Calculated properties

| compound | space group | functional | mean atomic volume [Å³/atom] | measured |
|---|---|---|---|---|
| orthorhombic Sc₂Te₃ (scandium(III) telluride) | Fddd, #70 | r2SCAN+rVV10 | 30 | volume 29.41 Å³/atom (298 K, diffraction) |